Computed values

HfCr3N4 in Pm-3m / MACE-MPA-0 (machine-learned potential) (remark: not the ground state) / longitudinal sound velocity v_l (polycrystalline): 6.367 km s⁻¹ / transverse wave speed c_T in a polycrystalline solid: 3.216 km s⁻¹ / Debye temperature from elastic wave velocities: 502.7 K
NbFeSb in #216 / PET-OMat-S (machine-learned potential) / longitudinal sound velocity v_l (polycrystalline): 5.565 km s⁻¹ / transverse wave speed c_T in a polycrystalline solid: 3.227 km s⁻¹ / Debye temperature from elastic wave velocities: 409.5 K [expt.: Debye temperature 375 K (polycrystal, calorimetric, C/T vs T² fit below 11 K)]
γ′-Ni₃Ga / CHGNet 0.3.0 (machine-learned potential) / longitudinal sound velocity v_l (polycrystalline): 4.986 km s⁻¹ / transverse wave speed c_T in a polycrystalline solid: 1.968 km s⁻¹ / Debye temperature from elastic wave velocities: 294.8 K
cubic BaPbO3 in Pm-3m / DFT (PBE) / longitudinal sound velocity v_l (polycrystalline): 4.803 km s⁻¹ / transverse wave speed c_T in a polycrystalline solid: 2.876 km s⁻¹ / Debye temperature from elastic wave velocities: 368.5 K [expt.: BaPbO3 (phase not stated): Debye temperature 166 K (oxygen-deficient, n-type)]
BaZn in Pm-3m / SevenNet-0 (machine-learned potential) / longitudinal sound velocity v_l (polycrystalline): 2.443 km s⁻¹ / transverse wave speed c_T in a polycrystalline solid: 1.313 km s⁻¹ / Debye temperature from elastic wave velocities: 133.5 K
BN in #216 / DFT (LDA) / longitudinal sound velocity v_l (polycrystalline): 16.15 km s⁻¹ / transverse wave speed c_T in a polycrystalline solid: 10.63 km s⁻¹ / Debye temperature from elastic wave velocities: 1935 K [expt.: longitudinal speed of sound 16420 m/s, or 16.42 km/s (zinc blende, average calculated from measured elastic moduli), transverse speed of sound 10780 m/s (zinc blende, average calculated from measured elastic moduli), Debye temperature 1700 K (zincblende)]
CoNiCu in #107 / DFT (PBEsol) / longitudinal sound velocity v_l (polycrystalline): 5.922 km s⁻¹ / transverse wave speed c_T in a polycrystalline solid: 3.149 km s⁻¹ / Debye temperature from elastic wave velocities: 475.3 K
MgPbAl₄O₈ in #216, lattice fixed to that of MgCdAl₄O₈ / MACE-MPA-0 (machine-learned potential) / longitudinal sound velocity v_l (polycrystalline): 7.077 km s⁻¹ / transverse wave speed c_T in a polycrystalline solid: 2.902 km s⁻¹ / Debye temperature from elastic wave velocities: 449.6 K
fcc Cu / DFT (PBEsol) (remark: doubtful) / longitudinal sound velocity v_l (polycrystalline): 5.303 km s⁻¹ / transverse wave speed c_T in a polycrystalline solid: 2.565 km s⁻¹ / Debye temperature from elastic wave velocities: 382.9 K [expt.: longitudinal speed of sound 4660 m/s (ultrasonic), transverse speed of sound 2.325 km/s (polycrystal, 295 K), Debye temperature 340 K (fcc)]
MgZnGa₄O₈ in #216 / SevenNet-l3i5 (machine-learned potential) / longitudinal sound velocity v_l (polycrystalline): 6.884 km s⁻¹ / transverse wave speed c_T in a polycrystalline solid: 3.599 km s⁻¹ / Debye temperature from elastic wave velocities: 542.4 K
NaMoSe3 in Pm-3m / PET-MAD-S 1.6 (machine-learned potential) / longitudinal sound velocity v_l (polycrystalline): 3.939 km s⁻¹ / transverse wave speed c_T in a polycrystalline solid: 0.999 km s⁻¹ / Debye temperature from elastic wave velocities: 116.5 K
HfN in #225, lattice fixed to that of TiN / CHGNet 0.3.0 (machine-learned potential) / longitudinal sound velocity v_l (polycrystalline): 7.170 km s⁻¹ / transverse wave speed c_T in a polycrystalline solid: 2.704 km s⁻¹ / Debye temperature from elastic wave velocities: 430.0 K [expt.: unstrained HfN (NaCl type, Fm-3m): Debye temperature 291 K (298 K, diffraction, X-ray Debye-Waller factors)]
SnSe in #225, lattice fixed to that of PbSe / SevenNet-l3i5 (machine-learned potential) / longitudinal sound velocity v_l (polycrystalline): 3.306 km s⁻¹ / transverse wave speed c_T in a polycrystalline solid: 1.926 km s⁻¹ / Debye temperature from elastic wave velocities: 204.6 K [expt.: unstrained SnSe (Pnma): longitudinal speed of sound 2730 m/s, or 2.73 km/s (ultrasonic pulse echo), transverse speed of sound 1250 m/s (ultrasonic pulse echo); unstrained SnSe (orthorhombic, Pnma): Debye temperature 210 K (80 K)]
fluorite CdF2 in Fm-3m / MACE-MPA-0 (machine-learned potential) / longitudinal sound velocity v_l (polycrystalline): 4.428 km s⁻¹ / transverse wave speed c_T in a polycrystalline solid: 1.962 km s⁻¹ / Debye temperature from elastic wave velocities: 274.8 K [expt.: longitudinal speed of sound 4.829 km/s (fluorite, 295 K, Hill average of single-crystal constants, ultrasonic pulse), transverse speed of sound 2.26 km/s (fluorite, 295 K, Hill average of single-crystal constants, ultrasonic pulse), Debye temperature 322.7 K (fluorite, 295 K, from elastic constants, Hill average of single-crystal constants, ultrasonic pulse)]
AuGe₂ in #225 / PET-MAD-S 1.6 (machine-learned potential) / longitudinal sound velocity v_l (polycrystalline): 3.579 km s⁻¹ / transverse wave speed c_T in a polycrystalline solid: 1.300 km s⁻¹ / Debye temperature from elastic wave velocities: 160.6 K
fcc Fe in #225 / MACE-MPA-0 (machine-learned potential) (remark: not the ground state) / longitudinal sound velocity v_l (polycrystalline): 4.269 km s⁻¹ / transverse wave speed c_T in a polycrystalline solid: 2.897 km s⁻¹ / Debye temperature from elastic wave velocities: 432.4 K [expt.: Fe (Im-3m): longitudinal speed of sound 5.84 km/s; Fe (phase not stated): Debye temperature 453 K (calorimetric, average over temperature range); Fe (α, Im-3m): transverse speed of sound 3.24 km/s (298 K)]
MgZnIn₄N₄F₄ in #216 / SevenNet-0 (machine-learned potential) / longitudinal sound velocity v_l (polycrystalline): 4.593 km s⁻¹ / transverse wave speed c_T in a polycrystalline solid: 2.125 km s⁻¹ / Debye temperature from elastic wave velocities: 291.4 K
Ca₃GeN in #221 / SevenNet-0 (machine-learned potential) / longitudinal sound velocity v_l (polycrystalline): 5.892 km s⁻¹ / transverse wave speed c_T in a polycrystalline solid: 3.545 km s⁻¹ / Debye temperature from elastic wave velocities: 413.1 K
NiNaF₃ in #221, lattice fixed to that of NiHgF₃ / MACE-MPA-0 (machine-learned potential) / longitudinal sound velocity v_l (polycrystalline): 5.432 km s⁻¹ / transverse wave speed c_T in a polycrystalline solid: 3.040 km s⁻¹ / Debye temperature from elastic wave velocities: 423.1 K
Lu₄PN₃ in #221 / DFT (PBE) (remark: doubtful) / longitudinal sound velocity v_l (polycrystalline): 5.184 km s⁻¹ / transverse wave speed c_T in a polycrystalline solid: 3.194 km s⁻¹ / Debye temperature from elastic wave velocities: 420.7 K
B₃P₂As in #44 / GFN1-xTB (tight binding) / longitudinal sound velocity v_l (polycrystalline): 9.398 km s⁻¹ / transverse wave speed c_T in a polycrystalline solid: 5.910 km s⁻¹ / Debye temperature from elastic wave velocities: 838.4 K
infinite-layer CaFeO₂ in #123, lattice fixed to that of CaCuO₂ / DFT (PBEsol) / longitudinal sound velocity v_l (polycrystalline): 6.984 km s⁻¹ / transverse wave speed c_T in a polycrystalline solid: 4.165 km s⁻¹ / Debye temperature from elastic wave velocities: 607.6 K
LaBiAl₂O₆ in #225 / SevenNet-l3i5 (machine-learned potential) / longitudinal sound velocity v_l (polycrystalline): 6.667 km s⁻¹ / transverse wave speed c_T in a polycrystalline solid: 3.773 km s⁻¹ / Debye temperature from elastic wave velocities: 561.8 K
NbW₃ in #225 / SevenNet-l3i5 (machine-learned potential) / longitudinal sound velocity v_l (polycrystalline): 5.017 km s⁻¹ / transverse wave speed c_T in a polycrystalline solid: 2.132 km s⁻¹ / Debye temperature from elastic wave velocities: 280.8 K